Computed values

According to r2SCAN+rVV10, TbOF [P2_1/c] (remark: 4f levels left out) has a calculated band gap E_g of 5.33 eV.
At the HSE06 hybrid DFT level, Ag2Ga2Se3S [C2] shows a calculated band gap E_g of 1.65 eV.
According to HSE06 hybrid DFT, Sc6NpO12 [R-3] has a calculated band gap E_g of 4.02 eV.
According to HSE06 hybrid DFT, chalcopyrite-type zinc germanium diphosphide has a calculated band gap E_g of 1.87 eV. Measurements on ZnGeP2 (I-42d) find a band gap of 2.0 eV (single crystal, absorption edge and electroreflectance).
According to r2SCAN meta-GGA, Cd2Si2As3P [C2] has a calculated band gap E_g of 1.38 eV.
According to DD-RSH-CAM with spin-orbit coupling, NaNbS2 [P6_3/mmc] has a calculated band gap E_g of 1.16 eV.
According to DD-r2SCANH, FeAl3 [P42/mnm] has a calculated band gap E_g of 0.48 eV.
According to HSE06 hybrid DFT, Li2O [Fm-3m] has a calculated band gap E_g of 6.65 eV. Experimentally, it has a band gap of 8.0 eV (single crystal).